DFT results

[r2SCAN+U] monoclinic LiVF5 in C2/c: cell volume per atom = 12 A^3/atom
[DFT-r2SCAN] rhombohedral Sc4SiS2 in R-3m: cell volume per atom = 20 A^3/atom
[DFT-r2SCAN] Sr3Sn5 in Cmcm: cell volume per atom = 32 A^3/atom [experiment: volume = 30.90 Å³/atom (diffraction)]
[r2SCAN+rVV10] rhombohedral YIn2Se4 in R-3m: cell volume per atom = 29 A^3/atom
[DFT-r2SCAN] orthorhombic HfNbAs in Pnma: cell volume per atom = 18 A^3/atom
[r2SCAN+rVV10] L12 Pt3Sn: cell volume per atom = 16 A^3/atom [experiment: volume = 16.00 Å³/atom (diffraction)]
[DFT-r2SCAN] LiSbO3 in Pnna: cell volume per atom = 11 A^3/atom [experiment: volume = 10.78 Å³/atom (diffraction)]
[DFT-r2SCAN] orthorhombic CrAl7 in Cmmm: cell volume per atom = 15 A^3/atom
[OFR2] cubic PaPb3 in Pm-3m: cell volume per atom = 27 A^3/atom
[r2SCAN+U] cubic Ba2NiTeO6 in Fm-3m: cell volume per atom = 13 A^3/atom [experiment: Ba2NiTeO6 (R-3m): volume = 13.87 Å³/atom (diffraction)]
[DFT-r2SCAN] tetragonal Li4IrO5 in I4/m: cell volume per atom = 9 A^3/atom
[DFT-HSE06] tetragonal Si2BP in P-4m2: cell volume per atom = 15 A^3/atom